Within MACE-MPA-0 (machine-learned potential), Hf2V2CN3 (space group #12) (+1% equibiaxial strain in (100)) is found to have a ΔE vs. the undeformed cell of 2.609 meV/atom and an average in-plane stress (tensile positive) of 3.925 GPa. magnesium tin nitride (space group #160) (pressurized to 7.5 GPa) was studied in GGA-PBE, where its calculated band-gap energy equals 0.00 eV. In the lab, MgSnN2 (alloy, Fm-3m) at ambient pressure shows a band gap of 2.3 eV. Ti3Si3N8 (space group #174) was studied in RPBE, where its calculated band-gap energy equals 2.03 eV. β-NaS (space group P63/mmc) (-3% biaxial strain in the (11-20) plane) was studied in GGA-PBE, where its m_h* (harmonic average over directions) equals 0.866 m0. Within GGA-PBE, KFe2S6 (space group #227) (pressurized to 8 GPa) (remark: not the ground state) is found to have a density of states within about 0.4 eV of the Fermi energy of 0.750 states/eV per atom, an electron spin polarization in an energy window around E_F of -23.69 % and a maximum spin magnetic moment on a single atom of 1.257 Bohr magnetons. Within PET-OMat-S (machine-learned potential), Nd2V2O7 (space group #227) (-3% equibiaxial strain in (001)) is found to have a ΔE vs. the undeformed cell of 22.67 meV/atom and an average in-plane stress (tensile positive) of -9.950 GPa. Within GFN1-xTB (tight binding), Co2NiSi6 (space group #164) is found to have a volume of 14.0 Å^3/atom. indium(II) telluride (space group #160) (-1.2% equibiaxial strain in (0001)) was studied in r2SCAN+D3(BJ), where its calculated E_g (direct) equals 0.872 eV. Measurements on unstrained InTe (I4/mcm) find a band gap of 0.22 eV (polycrystal, optical absorption). Within SevenNet-0 (machine-learned potential), CaMnCoP2 (space group #119) is found to have a formation energy from the elements of -0.83 eV per atom. Within PET-OMAD-S+D3(BJ) (machine-learned potential), Al3Se2S (space group #8) is found to have a formation energy from the elements of -0.69 eV per atom. L10 NiCu was studied in GGA-PBEsol, where its cell parameter a equals 2.465 Å, its cell parameter along the c axis equals 3.546 Å, its ρ_calc equals 9.425 g/cc, its average nearest-neighbor distance equals 2.465 Å and its shortest Ni–X distance (X any atom) equals 2.465 Å. Within GGA-PBE, beta′-NbRu (pressurized to 3 GPa) is found to have a calculated band-gap energy of 0.00 eV. Within GGA-PBE, Ba4HgCdSn2 (space group #166) is found to have a formation energy from the elements of -0.60 eV per atom. La2SiGe (space group Pmn21) was studied in DFT-LDA, where its volume equals 24.8 Å^3/atom. Within DFT-LDA, GaAlNP (space group Pmm2) (-1% biaxial strain in the (001) plane) is found to have a volume of 14.7 Å^3/atom. MoSn3S8 (space group #166) was studied in GGA-PBE, where its total magnetic moment per atom equals 0.16 μ_B/atom. Within GGA-PBEsol, In2S2Se (space group Cc) is found to have a formation energy from the elements of -0.55 eV per atom. Within r2SCAN+D3(BJ), In2Ga2SSe3 (space group #156) is found to have a cell parameter a of 3.839 Å, a cell parameter along the c axis of 16.39 Å, a ρ_calc of 5.063 g/cc, an average nearest-neighbor distance of 2.519 Å, a minimum distance from Se to its nearest neighbors of 2.481 Å and a maximum first-shell Se–neighbour separation r_max of 2.605 Å. Within PET-OMat-S+D3(BJ) (machine-learned potential), In3GaSe4 (space group #8) (uniaxial [010] strain of +3.6%, laterally clamped) is found to have a lowest zone-centre optic mode frequency (negative when imaginary) of 38.48 cm^-1. Within GGA-PBEsol, RuNi2Si6 (space group #164) (+2.4% equibiaxial strain in (0001)) is found to have a density of states within about 0.2 eV of the Fermi energy of 0.287 states/eV per atom and an average in-plane stress (tensile positive) of 6.633 GPa. Within GGA-PBEsol, Sn2GeSi5 (space group #8) is found to have a cell parameter a of 8.069 Å, a length of lattice vector b of 8.127 Å, a cell parameter along the c axis of 5.736 Å, a ρ_calc of 3.977 g/cc, an average nearest-neighbor distance of 2.440 Å and a conventional unit cell angle β of 90.23 deg. Within MACE-MPA-0 (machine-learned potential), an atomically thin sheet of W2Se3Te (uniaxial strain of +1.5% in the sheet plane, transverse to the shortest primitive vector) is found to have a ΔE vs. the undeformed cell of 2.244 meV/atom and a σ_2D (uniaxial, tensile positive) of 1.446 N/m. Within HSE, ScInAl2N4 (space group P2/m) (+2% biaxial strain in the (001) plane) is found to have a calculated E_g (direct) of 2.964 eV. Zn2SeTe (space group R3m) was studied in GGA-PBE, where its formation energy from the elements equals -0.56 eV per atom. WMoSe4 (space group #51) (+1% equibiaxial strain in (001)) was studied in PBE+D3(BJ) (remark: without LO-TO splitting), where its highest optical phonon frequency at Γ equals 337 cm^-1. Cu2In2SeS3 (space group #5) was studied in GGA-PBEsol (remark: without LO-TO splitting), where its highest optical phonon frequency at Γ equals 311 cm^-1. Within GGA-PBEsol, lithium chloride (space group #186) is found to have a calculated band-gap energy of 5.85 eV. When LiCl (Fm-3m) is measured, the band gap is 9.4 eV. CdCoO2 (space group #65) was studied in r²SCAN, where its total magnetic moment per atom equals 0.00 μ_B/atom. MgZnAl4O8 (space group #216) (+1.5% biaxial strain parallel to (111), zero out-of-plane strain) was studied in GGA-PBEsol, where its m_h* (harmonic average over directions) equals 1.024 m0, its ΔE vs. the undeformed cell equals 5.840 meV/atom and its average in-plane stress (tensile positive) equals 6.834 GPa. zirconium silicon sulfide (space group #129) was studied in optB88-vdW, where its formation energy from the elements equals -1.36 eV per atom. Ni6BSi2 (space group P-62m) (-1.6% uniaxial strain along [0001]) was studied in GGA-PBEsol, where its density of states within about 0.2 eV of the Fermi energy equals 0.441 states/eV per atom, its ΔE vs. the undeformed cell equals 0.764 meV/atom and its axial stress under uniaxial loading (tensile positive) equals -1.511 GPa. Within PBE+D3(BJ), tetradymite-type Sb2SeTe2 (space group R-3m) (+1.5% uniaxial strain along [11-20]) is found to have a volume of 29.9 Å^3/atom. Experimentally, unstrained Sb2SeTe2 (R-3m) has a volume of 30.32 Å³/atom (302 K, diffraction).